Computed values

r2SCAN+rVV10 run on β-CdTeO3 (space group Pnma) finished: lattice parameter a = 7.396 Å, b-axis lattice constant = 14.485 Å, cell length c = 11.010 Å [measured: a = 7.458, b = 14.522, c = 11.046 Å (293 K, diffraction, on the paper's own axes)]
BLYP run on defect chalcopyrite CdIn₂Te₄ (space group I-4, No. 82) finished: lattice parameter a = 6.614 Å, cell length c = 13.069 Å [measured: a = 6.205, c = 12.401 Å (X-ray diffraction)]
revPBE run on full-Heusler Co₂MnGe finished: lattice parameter a = 5.767 Å [measured: a = 5.743 Å (L2_1 Heusler, bulk)]
rVV10 run on Pd2Al (space group Pnma) finished: lattice parameter a = 5.521 Å, b-axis lattice constant = 4.130 Å, cell length c = 7.908 Å
B3LYP run on CsVO₃ (space group Pbcm, No. 57) (remark: it relaxed far from the starting structure) finished: lattice parameter a = 6.051 Å, b-axis lattice constant = 13.713 Å, cell length c = 5.704 Å [measured: a = 5.393, b = 12.249, c = 5.786 Å (diffraction, on the paper's own axes)]
rVV10 run on o-LiBH₄ finished: lattice parameter a = 6.915 Å, b-axis lattice constant = 4.353 Å, cell length c = 6.606 Å
B3LYP run on YB₆ (space group Pm-3m, No. 221) finished: lattice parameter a = 4.098 Å [measured: a = 4.102 Å (polycrystal)]
r²SCAN run on EuIr₂Si₂ (space group I4/mmm, No. 139) finished: lattice parameter a = 4.100 Å, cell length c = 10.156 Å [measured: a = 4.066, c = 10.022 Å (10 K, synchrotron powder diffraction)]
HSEsol run on Sc₂Co (space group I4/mcm, No. 140) finished: lattice parameter a = 6.312 Å, cell length c = 5.692 Å [measured: a = 6.375, c = 5.616 Å (CuAl2 type)]
LDA run on rock-salt NaI finished: lattice parameter a = 6.260 Å [measured: a = 6.46 Å (rock-salt (B1), 298 K)]
RPBE run on MnGeAs₂ (space group I-42d, No. 122) finished: lattice parameter a = 5.893 Å, cell length c = 11.300 Å
r2SCAN+D3 run on KEuSiS₄ (space group P2₁, No. 4) finished: lattice parameter a = 6.516 Å, b-axis lattice constant = 6.639 Å, cell length c = 8.465 Å, β angle = 107.73 °